Formula  Space group  Case  Functional  Remark  Result  experiment
Nb2CSi  R-3m, #166  -  DFT (PBE)  -  DOS near EF (about ±0.2 eV) 0.682 states/eV per atom; mean magnitude of the group velocity on the Fermi surface 4.681 10⁵ m/s  -
SnZrHf2O8  P1, #1  uniaxially strained by +2.4% along [001]  vdW-DF-C09  doubtful  electron effective mass m* 1.46 m_0  -
ε-Ag3Sn  Pmmn  -  DFT (PBE)  -  cell parameter a 4.898 Å; b lattice parameter 6.058 Å; cell parameter along the c axis 5.235 Å; crystal density 9.457 g/cc; mean nearest-neighbor separation 2.982 Å; shortest center-to-vertex distance in the Ag coordination polyhedron 2.973 Å  a = 4.78, b = 5.968, c = 5.184 Å (diffraction, on the paper's own axes), density 9.93 g/cm³ (Cu3Ti type (oP8))
GaYN2  P3m1, #156  -  DFT (PBEsol)  doubtful  reciprocal of the direction-averaged inverse hole effective mass 1.644 m_0  -
Ta3Nb2P5  Cm  -  DFT (PBEsol)  -  average volume per atom 15.5 Å^3/atom  -
AlInSe3  R-3c, #167  at a pressure of 2 GPa  PET-OMat-S+D3(BJ) (machine-learned potential)  -  average volume per atom 21.9 Å^3/atom  -
As2Se3  C2/m  -  r2SCAN+D3(BJ)  -  calculated VBM–CBM gap 0.60 eV  As2Se3 (amorphous): optical gap 1.76 eV (298 K, Tauc gap)
L12 AuAg3  -  -  DFT (PBE)  -  average volume per atom 17.7 Å^3/atom  -